Formula; Space group; System; Theory; Result; experimental value
fluoroperovskite cesium calcium fluoride; -; -1% biaxial strain in the (001) plane; PBEsol; "strain energy 1.546 meV per atom; mean in-plane stress σ_∥ (positive = tensile) -1.295 GPa"; -
Au7In3 intermetallic; C2, monoclinic; -; PBE; average volume per atom 19.4 Å³ per atom; Au7In3 (P-3): volume = 18.32 Å³/atom (diffraction)
Ti2Si3C3Sn2; R3m, rhombohedral; -; LDA; "density of states within about 0.2 eV of the Fermi energy 0.518 states/eV per atom; spin polarization near the Fermi level 6.29 %; highest spin moment of any atom 0.467 μ_B"; -
SrTiO3; Amm2; +1% biaxial strain in the (010) plane; GW (G0W0@PBEsol); calculated band gap 3.68 eV; unstrained SrTiO3 (cubic perovskite, Pm-3m): band gap = 3.25 eV